Relaxed structures from a DFT study of Cd on Y's site in YOF (R-3m)

They can include metastable forms and reference structures, such as a clean host or a free molecule. Learned potentials proposed many of the starting structures, and made any amorphous part.

A periodic cell (CdF22O22Y21, charge -1), relaxed in HSE06:
66
Lattice="7.5924 -6.5752 0 -7.5924 -2.1917 6.2998 -1.8981 -7.6711 -6.2998" pbc="T T T"
F 0.044 -8.8 -5.639
Y 3.807 -13.161 -4.551
Y -1.894 -9.854 -4.557
Y 1.911 -9.867 -4.558
O -1.896 -7.674 -4.183
O 0.014 -10.953 -3.996
O 3.807 -10.973 -3.998
O 1.902 -7.676 -4.012
O 0.007 -13.147 -2.287
O -5.711 -9.872 -2.314
O -1.899 -9.896 -2.305
O 1.911 -9.869 -2.314
O 5.691 -9.847 -2.305
O -3.823 -6.563 -2.289
O 0.035 -6.563 -2.293
Y -3.79 -10.943 -1.751
Cd -1.896 -7.674 -1.806
Y 3.808 -10.976 -1.737
Y -0.001 -10.936 -1.739
Y -5.672 -7.676 -1.735
Y 1.884 -7.678 -1.746
Y 5.684 -7.667 -1.746
Y -0.017 -4.402 -1.73
F -5.68 -12.064 -0.708
F -1.902 -12.048 -0.698
F 1.889 -12.04 -0.673
F -7.596 -8.778 -0.69
F 3.78 -8.778 -0.696
F 1.913 -5.471 -0.678
F -0.011 -2.182 -0.689
F -3.903 -8.832 -0.624
F 0.103 -8.825 -0.624
F -1.895 -5.357 -0.623
F -1.893 -14.201 0.663
F -3.79 -10.997 0.705
F -0.021 -10.992 0.711
F -1.903 -7.662 0.728
F 5.644 -7.692 0.665
F -5.724 -7.643 0.708
F 1.923 -7.645 0.71
F -3.834 -4.373 0.713
F 0.04 -4.373 0.707
F 3.803 -4.381 0.691
Y -1.902 -12.057 1.744
Y -7.601 -8.773 1.749
Y -3.794 -8.758 1.722
Y -0.02 -8.754 1.72
Y 3.785 -8.768 1.739
Y -1.898 -5.485 1.724
Y -5.714 -5.478 1.751
Y 1.909 -5.473 1.755
O -1.907 -9.858 2.292
O 1.873 -9.859 2.294
O -7.608 -6.58 2.313
O -3.808 -6.567 2.299
O 0.01 -6.566 2.297
O 3.804 -6.575 2.306
O -1.904 -3.287 2.286
O -3.8 -8.762 4.003
O -0.013 -8.759 4.001
O -5.704 -5.478 4.009
O -1.893 -5.484 3.997
Y -3.798 -6.571 4.552
Y 0.004 -6.567 4.557
Y -5.708 -3.285 4.553
F -1.899 -7.667 5.613

A periodic cell (CdF22O22Y21, charge -2, net moment 1 μB), relaxed in HSE06:
66
Lattice="7.5924 -6.5752 0 -7.5924 -2.1917 6.2998 -1.8981 -7.6711 -6.2998" pbc="T T T"
F 0.064 -8.81 -5.652
Y -1.887 -9.873 -4.554
Y 1.933 -9.872 -4.573
Y 3.81 -13.165 -4.543
O -1.887 -7.685 -4.226
O 0.058 -10.96 -4.02
O 3.831 -10.962 -4.021
O 1.927 -7.696 -4.037
O -1.895 -10.059 -2.368
O 0.012 -13.153 -2.286
O 1.932 -9.872 -2.34
O 5.689 -9.833 -2.315
O -3.958 -6.492 -2.343
O 0.178 -6.481 -2.347
Y -3.79 -10.95 -1.762
Y 0.009 -10.944 -1.75
Cd -1.893 -7.679 -1.789
Y 1.892 -7.68 -1.753
Y 3.802 -10.976 -1.748
Y -5.679 -7.677 -1.743
Y 5.686 -7.67 -1.743
Y -0.018 -4.396 -1.734
F -5.675 -12.072 -0.718
F -1.898 -12.08 -0.686
F -7.594 -8.78 -0.695
F 3.775 -8.778 -0.7
F -0.015 -2.175 -0.689
F 1.859 -12.027 -0.648
F -4.02 -8.893 -0.591
F 0.216 -8.893 -0.593
F 1.946 -5.445 -0.647
F -1.9 -5.229 -0.575
F -1.882 -14.208 0.661
F -3.767 -11.014 0.693
F -0.045 -10.992 0.723
F 5.63 -7.699 0.655
F -5.746 -7.624 0.722
F 1.923 -7.629 0.709
F -3.878 -4.375 0.721
F 0.062 -4.364 0.723
F 3.837 -4.384 0.688
F -1.911 -7.651 0.917
Y -1.9 -12.052 1.737
Y -3.794 -8.754 1.727
Y 3.771 -8.775 1.727
Y -0.03 -8.745 1.725
Y -1.908 -5.484 1.731
Y -7.588 -8.769 1.757
Y -5.734 -5.469 1.751
Y 1.92 -5.473 1.752
O -1.912 -9.867 2.306
O 1.851 -9.855 2.298
O -7.621 -6.556 2.305
O -3.842 -6.553 2.318
O 3.79 -6.6 2.286
O 0.029 -6.548 2.312
O -1.936 -3.292 2.263
O -3.795 -8.761 4.006
O -0.015 -8.753 4.006
O -5.713 -5.463 4.019
O -1.901 -5.49 3.997
O -3.831 -2.214 3.964
Y -3.809 -6.572 4.555
Y 0.004 -6.559 4.562
Y -5.709 -3.277 4.556
F -1.896 -7.666 5.603

A periodic cell (CdF22O22Y21, charge -3), relaxed in HSE06 with forces of up to 0.17 eV/Å left:
66
Lattice="7.5924 -6.5752 0 -7.5924 -2.1917 6.2998 -1.8981 -7.6711 -6.2998" pbc="T T T"
F 0.031 -8.916 -5.675
Y 1.888 -9.944 -4.581
Y 3.818 -13.178 -4.544
Y -1.907 -9.858 -4.543
O -1.885 -7.674 -4.383
O 1.903 -7.838 -4.114
O 0 -10.994 -3.972
O 3.787 -10.996 -3.995
O 1.377 -5.786 -2.833
O -5.744 -9.872 -2.3
O -1.914 -9.915 -2.332
O 1.901 -9.89 -2.337
O 5.643 -9.829 -2.324
O -3.851 -6.558 -2.304
O -0.008 -13.171 -2.235
Cd -1.568 -7.459 -1.948
Y 1.887 -7.634 -1.8
Y 0.016 -4.436 -1.769
Y 3.788 -10.984 -1.741
Y -3.8 -10.928 -1.74
Y -0.014 -10.916 -1.725
Y -5.646 -7.668 -1.723
Y 5.687 -7.703 -1.719
F -5.685 -12.101 -0.722
F -1.918 -12.02 -0.736
F 1.876 -12.032 -0.666
F 3.718 -8.818 -0.672
F -0.066 -2.223 -0.678
F -3.972 -8.865 -0.579
F -7.6 -8.786 -0.623
F 0.244 -8.929 -0.529
F 1.889 -5.422 -0.471
F -1.963 -5.123 -0.501
F -1.961 -14.146 0.619
F -3.794 -11.041 0.666
F -0.06 -11.012 0.724
F 5.57 -7.732 0.668
F -5.739 -7.603 0.684
F 1.917 -7.624 0.748
F 3.821 -4.415 0.708
F -1.947 -7.643 0.83
F -3.939 -4.386 0.803
F 0.013 -4.372 0.793
Y -1.976 -12.031 1.736
Y -0.06 -8.752 1.739
Y 3.734 -8.785 1.75
Y -7.509 -8.711 1.774
Y -3.875 -8.747 1.773
Y -5.788 -5.517 1.817
Y -1.933 -5.484 1.761
Y 1.887 -5.495 1.811
O -1.939 -9.839 2.294
O 1.814 -9.847 2.32
O -3.836 -6.56 2.333
O -0.012 -6.572 2.342
O 3.789 -6.592 2.33
O -7.769 -6.509 2.258
O -1.954 -3.286 2.309
O -3.74 -8.831 4.048
O -0.034 -8.755 4.038
O -1.937 -5.503 4.021
O -5.745 -5.376 4.045
Y -3.937 -6.639 4.543
Y -0.047 -6.565 4.601
Y -5.73 -3.255 4.595
F -1.929 -7.689 5.623

A periodic cell (CdF22O22Y21, charge -4, net moment 1 μB), relaxed in HSE06:
66
Lattice="7.5924 -6.5752 0 -7.5924 -2.1917 6.2998 -1.8981 -7.6711 -6.2998" pbc="T T T"
F 0.05 -8.878 -5.676
Y 1.895 -9.927 -4.581
Y 3.805 -13.165 -4.535
Y -1.88 -9.859 -4.524
O -1.974 -7.716 -4.435
O 0.016 -11.009 -3.998
O 3.801 -10.977 -4.011
O 1.32 -5.834 -2.793
O 1.932 -9.936 -2.351
O -1.944 -9.977 -2.325
O -5.752 -9.879 -2.301
O 5.653 -9.805 -2.338
O -3.934 -6.548 -2.311
O -0.006 -13.163 -2.243
Cd -1.498 -7.428 -2.016
Y 1.863 -7.695 -1.854
Y 3.815 -11.004 -1.764
Y -0.012 -10.887 -1.752
Y -0.012 -4.435 -1.802
Y -3.81 -10.939 -1.745
Y -5.678 -7.672 -1.716
Y 5.679 -7.69 -1.726
F -5.707 -12.11 -0.722
F -1.888 -12.059 -0.745
F 3.702 -8.842 -0.698
F -0.054 -2.213 -0.666
F 1.857 -12.026 -0.641
F -3.967 -8.861 -0.595
F -7.618 -8.784 -0.643
F 0.275 -8.92 -0.517
F 1.897 -5.322 -0.464
F -1.968 -5.071 -0.466
F -1.951 -14.156 0.629
F -3.747 -11.078 0.6
F 5.512 -7.731 0.619
F -0.075 -10.972 0.699
F -5.74 -7.617 0.692
F 1.922 -7.589 0.715
F 3.851 -4.413 0.71
F -1.92 -7.618 0.811
F -3.944 -4.376 0.803
F 0 -4.377 0.821
Y -1.953 -12.041 1.723
Y 3.732 -8.778 1.736
Y -3.832 -8.734 1.748
Y -0.061 -8.743 1.735
Y -7.531 -8.771 1.847
Y -5.783 -5.495 1.785
Y -1.931 -5.469 1.767
Y 1.888 -5.496 1.805
O -5.541 -10.02 2.131
O -7.712 -6.451 2.227
O -1.93 -9.835 2.278
O 1.806 -9.822 2.305
O -3.84 -6.554 2.321
O -0.01 -6.572 2.347
O 3.771 -6.608 2.324
O -1.969 -3.275 2.295
O -3.737 -8.81 4.044
O -0.038 -8.758 4.034
O -1.939 -5.496 4.021
O -5.741 -5.37 4.017
Y -3.941 -6.636 4.534
Y -0.038 -6.559 4.604
Y -5.736 -3.256 4.584
F -1.916 -7.672 5.61

A periodic cell (CdF22O22Y21, charge -5, net moment 2 μB), relaxed in HSE06 with forces of up to 0.16 eV/Å left:
66
Lattice="7.5924 -6.5752 0 -7.5924 -2.1917 6.2998 -1.8981 -7.6711 -6.2998" pbc="T T T"
F 0.047 -8.909 -5.696
Y 1.89 -9.925 -4.567
Y 3.84 -13.167 -4.495
Y -1.873 -9.862 -4.509
O -1.96 -7.738 -4.473
O 0.022 -11.024 -3.995
O 3.793 -10.976 -4.01
O 1.362 -5.815 -2.837
O 1.94 -9.947 -2.35
O -1.946 -10.012 -2.317
O -5.762 -9.897 -2.286
O 5.639 -9.78 -2.334
O -3.945 -6.555 -2.28
O -0.008 -13.173 -2.245
Cd -1.408 -7.352 -1.927
Y 3.825 -10.996 -1.772
Y -0.001 -10.889 -1.752
Y 1.786 -7.665 -1.815
Y -0.025 -4.523 -1.778
Y -3.809 -10.943 -1.733
Y -5.675 -7.682 -1.708
Y 5.664 -7.696 -1.711
F -5.686 -12.131 -0.707
F -1.89 -12.083 -0.734
F 3.698 -8.858 -0.675
F 1.831 -12.019 -0.631
F -3.97 -8.88 -0.591
F -7.624 -8.784 -0.65
F -0.071 -2.235 -0.649
F 0.337 -9.008 -0.486
F 1.94 -5.208 -0.452
F -2.005 -5.005 -0.444
F -1.946 -14.169 0.635
F -3.738 -11.083 0.613
F 5.495 -7.725 0.631
F -0.11 -10.975 0.724
F -5.725 -7.612 0.672
F 1.954 -7.563 0.705
F -1.967 -7.636 0.838
F -3.967 -4.384 0.828
F 3.884 -4.432 0.75
F -0.009 -4.38 0.876
Y -1.946 -12.055 1.749
Y 3.725 -8.783 1.743
Y -0.088 -8.747 1.729
Y -7.555 -8.751 1.826
Y -3.877 -8.741 1.786
Y -5.794 -5.506 1.806
Y -1.925 -5.479 1.761
Y 1.888 -5.504 1.799
O -5.58 -10.021 2.097
O -7.695 -6.454 2.181
O -1.949 -9.829 2.293
O 1.789 -9.803 2.303
O -3.833 -6.552 2.335
O 3.774 -6.617 2.343
O -1.982 -3.276 2.304
O -0.009 -6.592 2.367
O -0.047 -8.769 4.044
O -1.928 -5.496 4.016
O -5.729 -5.357 4.015
O -3.746 -8.81 4.072
Y -3.942 -6.632 4.539
Y -0.041 -6.569 4.611
Y -5.754 -3.273 4.586
F -1.91 -7.662 5.618

A periodic cell (CdF22O22Y21, charge +3), relaxed in HSE06 with forces of up to 0.18 eV/Å left:
66
Lattice="7.5924 -6.5752 0 -7.5924 -2.1917 6.2998 -1.8981 -7.6711 -6.2998" pbc="T T T"
F -0.394 -8.565 -5.214
Y 3.604 -12.932 -4.946
Y 1.872 -9.785 -4.546
O 0.051 -11.019 -4.029
O 3.751 -10.958 -4.011
O 2.06 -14.13 -3.899
O -2.361 -7.26 -3.317
O -3.43 -6.857 -2.782
O -0.186 -6.685 -2.42
O -0.015 -13.209 -2.28
O -1.84 -9.955 -2.333
O -5.702 -9.891 -2.314
O 1.924 -9.787 -2.305
O 5.697 -9.81 -2.333
Y 0.072 -11.016 -1.767
Y 1.923 -7.642 -1.764
Y 5.742 -7.645 -1.797
Y -0.078 -4.399 -1.762
Y -3.801 -10.964 -1.733
Y 3.835 -10.743 -1.701
Y -5.804 -7.798 -1.666
Cd -1.61 -8.029 -1.305
F 2.242 -12.224 -1.109
F -2.066 -5.495 -0.782
F 1.766 -5.543 -0.801
F -1.931 -12.123 -0.665
F -7.554 -8.844 -0.666
F -3.83 -8.687 -0.705
F 0.01 -2.243 -0.678
F -5.872 -11.934 -0.567
F 3.909 -8.685 -0.643
F 0.283 -8.862 -0.514
F 3.686 -4.385 0.547
F 0.13 -11.143 0.56
F -1.912 -14.403 0.709
F -3.801 -10.942 0.68
F -5.752 -7.57 0.652
F -0.038 -4.446 0.676
F -3.884 -4.327 0.667
F -1.853 -7.672 0.818
F 2.049 -7.581 0.789
F -1.612 -0.902 0.872
Y -1.881 -12.036 1.7
Y -3.751 -8.774 1.723
Y -7.477 -8.645 1.666
Y -1.955 -5.495 1.726
Y -0.007 -2.421 1.715
Y 3.814 -8.773 1.772
Y 0.056 -8.737 1.792
Y 1.879 -5.505 1.762
Y -5.701 -5.45 1.761
O -1.826 -9.881 2.25
O -5.688 -9.785 2.268
O 1.904 -9.846 2.32
O -7.618 -6.566 2.313
O -3.831 -6.582 2.254
O -0.013 -6.544 2.311
O -1.929 -3.312 2.276
O -3.781 -8.787 3.966
O 0.012 -8.74 4.026
O -5.737 -5.489 3.975
O -1.984 -5.451 4.004
Y -3.873 -6.581 4.471
Y -0.049 -6.544 4.526
Y -5.733 -3.318 4.54
F -1.957 -7.647 5.479

A periodic cell (CdF22O22Y21, charge +3, net moment 2 μB), relaxed in HSE06 with forces of up to 0.18 eV/Å left:
66
Lattice="7.5924 -6.5752 0 -7.5924 -2.1917 6.2998 -1.8981 -7.6711 -6.2998" pbc="T T T"
F -0.401 -8.563 -5.196
Y 3.526 -12.998 -4.962
Y 1.871 -9.799 -4.541
O 0.056 -11.025 -4.021
O 3.73 -11.019 -4.003
O 1.977 -14.154 -3.942
O -2.317 -7.007 -3.268
O -3.309 -6.588 -2.656
O -0.083 -6.679 -2.357
O -0.044 -13.207 -2.276
O -5.713 -9.898 -2.314
O -1.847 -9.923 -2.348
O 1.938 -9.791 -2.298
O 5.691 -9.833 -2.343
Y 0.068 -11.021 -1.771
Y 5.738 -7.662 -1.821
Y 1.942 -7.646 -1.754
Y -0.058 -4.41 -1.752
Y -3.813 -10.955 -1.746
Y 3.833 -10.74 -1.678
Y -5.842 -7.799 -1.701
Cd -1.556 -8.019 -1.329
F 2.236 -12.24 -1.106
F -3.831 -8.627 -0.78
F 1.815 -5.525 -0.784
F -1.942 -12.135 -0.666
F -7.569 -8.84 -0.667
F -2.001 -5.458 -0.707
F 0.004 -2.247 -0.678
F -5.884 -11.92 -0.564
F 3.932 -8.669 -0.632
F 0.265 -8.933 -0.515
F 3.677 -4.357 0.531
F 0.116 -11.184 0.564
F -5.748 -7.595 0.648
F -3.792 -10.949 0.666
F 1.995 -7.612 0.738
F -0.011 -4.448 0.689
F -3.903 -4.322 0.655
F -1.937 -14.484 0.76
F -1.854 -7.698 0.795
F -1.595 -0.9 0.905
Y -1.884 -12.062 1.703
Y -3.751 -8.778 1.703
Y -7.449 -8.657 1.677
Y -1.954 -5.498 1.717
Y -0.005 -2.432 1.71
Y 3.792 -8.765 1.774
Y 0.048 -8.747 1.787
Y -5.701 -5.459 1.752
Y 1.864 -5.522 1.754
O -1.826 -9.902 2.24
O -3.829 -6.584 2.236
O 1.894 -9.853 2.312
O -5.669 -9.806 2.253
O -7.619 -6.584 2.315
O -0.03 -6.561 2.311
O -1.933 -3.316 2.268
O -3.775 -8.787 3.944
O 0.003 -8.753 4.022
O -5.744 -5.491 3.969
O -1.989 -5.449 4.006
Y -3.875 -6.578 4.452
Y -0.062 -6.554 4.525
Y -5.734 -3.321 4.533
F -1.973 -7.658 5.477

A periodic cell (CdF22O22Y21, charge -5), relaxed in HSE06:
66
Lattice="7.5924 -6.5752 0 -7.5924 -2.1917 6.2998 -1.8981 -7.6711 -6.2998" pbc="T T T"
F 0.058 -8.887 -5.695
Y 1.883 -9.921 -4.552
Y 3.814 -13.158 -4.497
Y -1.83 -9.862 -4.469
O -2.019 -7.75 -4.478
Y 0.045 -6.6 -4.426
O 0.049 -11.039 -3.989
O 3.803 -10.963 -4.025
O 1.274 -5.876 -2.735
O -1.986 -10.102 -2.302
O 1.98 -9.974 -2.332
O -5.778 -9.897 -2.28
O 5.663 -9.776 -2.347
O -4.032 -6.536 -2.294
O -0.025 -13.17 -2.236
Cd -1.394 -7.421 -2.085
Y 1.857 -7.755 -1.867
Y 3.868 -11.033 -1.776
Y -0.033 -4.428 -1.821
Y -3.845 -10.963 -1.73
Y -0.003 -10.85 -1.75
Y -5.716 -7.68 -1.694
Y 5.667 -7.684 -1.705
F -5.704 -12.146 -0.694
F -1.892 -12.113 -0.704
F 3.715 -8.874 -0.694
F 1.805 -12.032 -0.603
F -3.976 -8.861 -0.598
F -7.634 -8.788 -0.637
F -0.062 -2.233 -0.639
F 0.346 -8.932 -0.454
F 1.86 -5.171 -0.438
F -1.926 -5.001 -0.42
F -1.936 -14.182 0.649
F -3.725 -11.066 0.597
F 5.462 -7.706 0.603
F -0.114 -10.948 0.708
F -5.737 -7.629 0.711
F 1.959 -7.521 0.657
F 3.868 -4.445 0.737
F -1.913 -7.604 0.801
F -3.947 -4.396 0.794
F -0.012 -4.38 0.936
Y -1.943 -12.06 1.724
Y 3.731 -8.769 1.733
Y -3.82 -8.736 1.742
Y -0.08 -8.747 1.751
Y -5.775 -5.477 1.768
Y -1.93 -5.461 1.784
Y 1.894 -5.503 1.818
O -5.498 -10.014 2.122
O -7.67 -6.423 2.211
O -1.937 -9.824 2.288
O 1.799 -9.797 2.289
O -3.845 -6.562 2.328
O 3.754 -6.632 2.349
O -2.01 -3.271 2.301
O -0.012 -6.597 2.362
O -1.946 -5.504 4.025
O -5.73 -5.354 3.992
O -3.746 -8.805 4.06
O -0.044 -8.774 4.052
Y -3.956 -6.641 4.544
Y -0.04 -6.56 4.619
Y -5.751 -3.263 4.589
F -1.913 -7.656 5.608

A periodic cell (CdF22O22Y21, charge +3), relaxed in DD-RSH-CAM with forces of up to 0.26 eV/Å left:
66
Lattice="7.5924 -6.5752 0 -7.5924 -2.1917 6.2998 -1.8981 -7.6711 -6.2998" pbc="T T T"
Y 3.53 -12.974 -5.002
F -0.503 -8.497 -5.027
Y 1.902 -9.803 -4.539
O 0.07 -11.032 -4.033
O 3.753 -11.03 -3.99
O 1.99 -14.13 -3.95
O -2.597 -7.167 -3.174
O -3.503 -6.723 -2.563
O -0.025 -6.663 -2.352
O -0.055 -13.22 -2.28
O -1.829 -9.945 -2.334
O 1.943 -9.759 -2.309
O 5.7 -9.819 -2.339
Y 0.097 -11.029 -1.782
Y 1.945 -7.611 -1.782
Y -3.81 -10.945 -1.74
Y 3.829 -10.699 -1.666
Y -5.871 -7.803 -1.68
Y -0.049 -4.422 -1.748
Cd -1.448 -8.024 -1.362
F 2.233 -12.225 -1.223
F -3.842 -8.676 -0.754
F 1.861 -5.514 -0.761
F -2.041 -5.429 -0.742
F 0.039 -2.229 -0.675
F -1.966 -12.178 -0.649
F -7.555 -8.876 -0.647
F 3.954 -8.664 -0.625
F -5.928 -11.832 -0.515
F 0.298 -8.958 -0.493
F 0.151 -11.259 0.51
F 3.711 -4.322 0.504
F -5.77 -7.545 0.623
F -3.772 -10.965 0.671
F -1.829 -7.683 0.746
F -0.021 -4.446 0.672
F -3.929 -4.323 0.652
F -1.931 -14.503 0.794
F 1.998 -7.605 0.768
F -1.559 -0.868 0.923
Y -1.872 -12.07 1.704
Y -3.72 -8.784 1.67
Y -7.425 -8.649 1.708
Y -1.957 -5.496 1.707
Y 1.869 -5.514 1.746
Y -0.005 -2.446 1.707
Y 3.784 -8.769 1.767
Y 0.054 -8.72 1.78
Y -5.707 -5.458 1.764
O -1.803 -9.899 2.22
O -5.634 -9.799 2.224
O -3.822 -6.594 2.221
O 1.882 -9.854 2.308
O -7.614 -6.574 2.334
O -0.038 -6.542 2.308
O -1.94 -3.313 2.261
O -3.752 -8.787 3.924
O 0.008 -8.735 4.01
O -5.717 -5.495 3.968
O -2.004 -5.437 4.002
O -3.817 -2.213 3.961
Y -3.866 -6.598 4.435
Y -1.838 -9.852 4.46
Y -0.072 -6.543 4.52
Y -5.734 -3.317 4.515
F -1.967 -7.662 5.462

A periodic cell (CdF22O22Y21, charge +2, net moment 1 μB), relaxed in DD-RSH-CAM with forces of up to 0.25 eV/Å left:
66
Lattice="7.5924 -6.5752 0 -7.5924 -2.1917 6.2998 -1.8981 -7.6711 -6.2998" pbc="T T T"
F -0.228 -8.647 -5.351
Y 3.569 -13.012 -4.869
Y -1.916 -10.02 -4.576
Y 1.869 -9.809 -4.534
O -0.001 -10.995 -4.018
O 1.926 -7.621 -4.026
O -2.176 -7.51 -3.981
O 1.947 -14.151 -3.905
O 3.74 -11.008 -3.95
O -2.882 -7.089 -2.999
O -1.863 -9.878 -2.328
O 1.877 -9.803 -2.289
O 5.701 -9.81 -2.319
O 0.01 -6.622 -2.311
O -0.042 -13.165 -2.239
Y -0.014 -10.959 -1.76
Y 5.713 -7.649 -1.773
Y -3.809 -10.924 -1.723
Y 3.822 -10.726 -1.685
Y -5.86 -7.807 -1.667
Y 1.918 -7.626 -1.737
Y -0.052 -4.422 -1.723
Cd -1.588 -7.864 -1.361
F 2.46 -12.369 -1.198
F -1.955 -12.036 -0.678
F -3.88 -8.667 -0.71
F 3.81 -8.71 -0.689
F 1.858 -5.495 -0.698
F -2.051 -5.437 -0.723
F 0.002 -2.211 -0.659
F -5.826 -11.963 -0.597
F -7.59 -8.815 -0.649
F 0.178 -8.88 -0.49
F 0.181 -11.227 0.523
F 3.711 -4.346 0.608
F -1.942 -14.274 0.688
F -3.809 -10.956 0.708
F -5.792 -7.583 0.696
F 5.7 -7.599 0.687
F -0.053 -4.4 0.706
F -3.919 -4.31 0.697
F -1.873 -7.654 0.812
F 1.972 -7.607 0.791
Y -1.895 -12.065 1.722
Y -3.758 -8.766 1.726
Y 3.772 -8.753 1.77
Y -7.482 -8.688 1.76
Y 0.028 -8.72 1.813
Y -5.716 -5.459 1.808
Y -1.953 -5.466 1.752
Y 1.866 -5.493 1.779
O -1.833 -9.887 2.248
O 1.856 -9.855 2.347
O -7.63 -6.581 2.349
O -3.829 -6.564 2.281
O -0.029 -6.536 2.334
O -1.93 -3.272 2.293
O -3.776 -8.754 3.969
O -5.74 -5.487 4.01
O -1.971 -5.426 4.015
O -3.839 -2.229 3.989
O -0.018 -8.727 4.055
Y -3.855 -6.553 4.51
Y -0.061 -6.518 4.568
Y -5.745 -3.311 4.579
F -1.965 -7.616 5.538

A periodic cell (CdF22O22Y21, charge +1), relaxed in DD-RSH-CAM with forces of up to 0.50 eV/Å left:
66
Lattice="7.5924 -6.5752 0 -7.5924 -2.1917 6.2998 -1.8981 -7.6711 -6.2998" pbc="T T T"
F -0.125 -8.7 -5.481
Y 3.669 -13.082 -4.804
Y -1.939 -9.918 -4.535
Y 1.868 -9.825 -4.534
O -2.015 -7.607 -4.11
O -0.008 -10.967 -4.01
O 1.904 -7.633 -4.01
O 1.92 -14.17 -3.91
O 3.749 -10.995 -3.95
O -2.863 -7.106 -3.037
O -1.882 -9.907 -2.303
O 1.876 -9.816 -2.278
O 5.697 -9.796 -2.312
O 0.04 -6.587 -2.266
O -0.043 -13.144 -2.238
Y -0.028 -10.944 -1.759
Y 5.708 -7.642 -1.768
Y -3.813 -10.926 -1.725
Y 3.831 -10.754 -1.71
Y -5.851 -7.804 -1.682
Y 1.906 -7.631 -1.731
Y -0.051 -4.408 -1.703
Cd -1.656 -7.822 -1.439
F 2.473 -12.381 -1.186
F -1.96 -12.024 -0.671
F -7.607 -8.792 -0.668
F -3.921 -8.703 -0.673
F 3.788 -8.735 -0.705
F 1.889 -5.474 -0.665
F -2.032 -5.383 -0.677
F -0.023 -2.182 -0.66
F -5.777 -12.01 -0.63
F 0.133 -8.871 -0.517
F 0.179 -11.222 0.531
F -1.929 -14.21 0.665
F -3.82 -10.957 0.716
F -5.801 -7.577 0.706
F 5.62 -7.637 0.659
F -0.039 -4.381 0.713
F 3.761 -4.362 0.652
F -3.935 -4.319 0.707
F -1.891 -7.644 0.784
F 1.954 -7.617 0.765
Y -1.904 -12.068 1.732
Y -3.786 -8.756 1.73
Y -1.942 -5.462 1.745
Y 3.761 -8.755 1.772
Y -7.566 -8.712 1.804
Y 0.014 -8.708 1.793
Y -5.719 -5.473 1.823
Y 1.88 -5.466 1.776
O -1.847 -9.876 2.246
O 1.835 -9.855 2.344
O -3.825 -6.561 2.303
O -0.018 -6.531 2.324
O -1.939 -3.271 2.294
O -7.637 -6.577 2.363
O -3.782 -8.755 3.983
O -0.024 -8.723 4.039
O -5.734 -5.485 4.031
O -1.951 -5.436 4.012
O -3.854 -2.234 4
Y -3.838 -6.554 4.54
Y -0.048 -6.521 4.567
Y -5.752 -3.306 4.594
F -1.935 -7.63 5.553

A periodic cell (CdF22O22Y21, net moment 1 μB), relaxed in DD-RSH-CAM with forces of up to 0.11 eV/Å left:
66
Lattice="7.5924 -6.5752 0 -7.5924 -2.1917 6.2998 -1.8981 -7.6711 -6.2998" pbc="T T T"
F -0.048 -8.745 -5.588
Y 3.704 -13.096 -4.588
Y -1.896 -9.976 -4.574
Y 1.9 -9.848 -4.561
O -1.899 -7.665 -4.193
O 0.015 -10.968 -4
O 3.78 -10.956 -4.016
O 1.919 -7.66 -4.02
O -3.755 -6.594 -2.352
O -0.028 -6.597 -2.351
O 0.004 -13.151 -2.293
O -5.695 -9.866 -2.325
O 1.913 -9.854 -2.315
O 5.685 -9.862 -2.327
O -1.898 -9.839 -2.342
Y -5.663 -7.676 -1.75
Y -0.024 -4.404 -1.751
Y 3.818 -10.977 -1.748
Y -3.795 -10.935 -1.745
Y 0.01 -10.936 -1.742
Cd -1.893 -7.677 -1.654
Y 1.878 -7.677 -1.743
Y 5.689 -7.674 -1.743
F 1.925 -12.059 -0.724
F -5.716 -12.031 -0.674
F -1.893 -12.043 -0.7
F -7.559 -8.764 -0.695
F 3.813 -8.768 -0.681
F 1.869 -5.489 -0.713
F -0.012 -2.225 -0.695
F -3.905 -8.823 -0.626
F 0.101 -8.825 -0.623
F -1.895 -5.35 -0.62
F -1.891 -14.273 0.693
F -3.778 -10.986 0.701
F 0.005 -10.995 0.698
F -1.9 -7.669 0.73
F 5.728 -7.654 0.707
F -5.709 -7.63 0.71
F 1.92 -7.646 0.706
F -3.84 -4.377 0.71
F 0.036 -4.389 0.723
F 3.778 -4.386 0.683
Y -1.899 -12.046 1.732
Y -3.774 -8.762 1.736
Y -0.004 -8.762 1.739
Y 3.789 -8.774 1.734
Y -7.496 -8.706 1.717
Y -5.693 -5.459 1.748
Y -1.911 -5.497 1.744
Y 1.887 -5.492 1.759
O -1.89 -9.862 2.299
O 1.884 -9.849 2.303
O -7.589 -6.565 2.302
O -3.799 -6.574 2.304
O -0.004 -6.579 2.312
O 3.788 -6.568 2.295
O -1.904 -3.308 2.284
O -3.797 -8.771 4.006
O -0.004 -8.763 4.024
O -5.701 -5.474 3.999
O -1.91 -5.473 4.016
Y -3.81 -6.575 4.548
Y -0.002 -6.562 4.56
Y -5.698 -3.285 4.556
F -1.917 -7.661 5.611
